BaHgS2 [Pmc21] by G0W0 from HSE06 -> least direct gap by G0W0 from HSE06 2.48 eV, excess of the least direct gap over the band gap by G0W0 from HSE06 0.05 eV
orthorhombic BaSi2 by r2SCAN+rVV10 -> shear modulus 22 GPa, Young's modulus 55 GPa
Fe3Pd8 [C2/m] by r2SCAN -> largest atomic moment 3.52 μB, magnetisation 0.90 T, size of the spin polarisation at Fermi level 50 %, lead of parallel spins over the best other order 39.9 meV per magnetic atom
SrPdSb [P-6m2] by r2SCAN -> density 6.40 g/cm³, energy above competing phases -35 meV/atom, states at Fermi level 0.50 per eV per atom
In2SnS [I-42d] by HSE06 -> formation energy -0.25 eV/atom
SrSi7P10 [P1] by r2SCAN -> formation energy -0.34 eV/atom
AuSc3O6 [P-1] by HSE06 -> theoretical band gap 3.49 eV
Y12MgCo5 [Immm] by r2SCAN -> shear modulus 25 GPa, Young's modulus 65 GPa
CsAsTeO6 [P312] by r2SCAN -> density 4.75 g/cm³, energy above competing phases -40 meV/atom, cohesive energy 3.94 eV/atom
chalcopyrite CuGaTe2 by r2SCAN -> density 5.90 g/cm³, energy above competing phases -36 meV/atom, cohesive energy 3.16 eV/atom; vs measured: density = 5.95 g/cm³ (chalcopyrite, 298 K), cohesive energy = 3.239 eV per atom (heat of atomization)
alpha-SrSiO3 [C2/c] by diffusion Monte Carlo on cohesion (with LDA's fixed nodes) -> cohesive energy by diffusion Monte Carlo 6.28 eV per atom
full-Heusler Co2TiSn by r2SCAN -> largest atomic moment 1.25 μB, magnetisation 0.42 T, size of the spin polarisation at Fermi level 100 %, lead of parallel spins over the best other order 123 meV per magnetic atom; vs measured: ordered moment = 1.03 μB (for Co, Moment per Co), saturation moment per atom = 0.4925 μB (L2_1 Heusler, 5 K, SQUID magnetometry)
beta-TeI [C2/m] by r2SCAN+rVV10 -> density 5.46 g/cm³, energy above competing phases 0 meV/atom, cohesive energy 2.07 eV/atom; vs measured: density = 5.56 g/cm³ (β, single crystal)
AgCuZnGeTe4 [I-4], (112) surface by r2SCAN (remark: may be polar) -> surface energy 0.40 J/m2
ordered InSb0.25As0.75(100) surface [P-43m] by r2SCAN+rVV10 -> surface energy 0.78 J/m2
cubic BAs [F-43m] by G0W0 with spin-orbit coupling -> theoretical band gap 1.99 eV; vs measured: band gap = 1.82 eV (cubic (zinc blende), single crystal, 300 K, UV-visible absorption)
fluorite-type AuIn2 by r2SCAN -> volume 23.6 Å³/atom; vs measured: volume = 22.91 Å³/atom (diffraction)
Y3GaS6 [Cmc21] by HSE06 -> theoretical band gap 3.09 eV; vs measured: band gap = 2.88 eV (powder, optical absorption edge)
Cs3Mg2Cl7 [I4/mmm] by diffusion Monte Carlo on cohesion (with LDA's fixed nodes) -> cohesive energy by diffusion Monte Carlo 3.59 eV per atom
Ni2SnSi [Pbcm] by r2SCAN -> density 7.64 g/cm³, energy above competing phases 90 meV/atom, cohesive energy 4.61 eV/atom, states at Fermi level 0.40 per eV per atom
CeAlSi2(10-13) surface [P-3m1] by r2SCAN -> work function 3.95 eV
ordered Hf0.5Ti1.5As(110) surface [I4mm] by r2SCAN -> surface energy 1.76 J/m2
K2LiMnH6 [Fm-3m] by r2SCAN -> net magnetic moment 0.40 μB/atom
Sb2(SO3)2(SO4) [C2/c], start: r²SCAN by G0W0 from r2SCAN -> least direct gap by G0W0 from r2SCAN 6.56 eV, excess of the least direct gap over the band gap by G0W0 from r2SCAN 0.15 eV
petedunnite (CaZnSi2O6) [C2/c] by r2SCAN -> electronic permittivity by r2SCAN 3.06
Fe2Be [I4/mcm] by r2SCAN -> formation energy -0.06 eV/atom
Zr5Sn3Si(21-30) surface [P63/mcm] by r2SCAN -> work function 4.14 eV
Sc4FeAl3 [P4/mmm] by PBEsol+DMFT at 600 K with a fixed double counting -> magnetic ions' share of the states at the poorer edge of the gap by DMFT, taken as 0 if there is no gap or a wide band sets it 0.00 %, mean lasting moment of the Fe atoms by DMFT 0.28 μB
CaMnSe2 [P3m1] by r2SCAN+rVV10 -> density 4.07 g/cm³, energy above competing phases 134 meV/atom, cohesive energy 4.27 eV/atom
AsSe2 [P21] by r2SCAN+rVV10 -> bulk modulus 18 GPa
K2Ag2SnSe4(11-1) surface [P2/c] by r2SCAN+rVV10 -> surface energy 0.38 J/m2
C2N2 [Pbca] by r2SCAN -> formation energy 0.73 eV/atom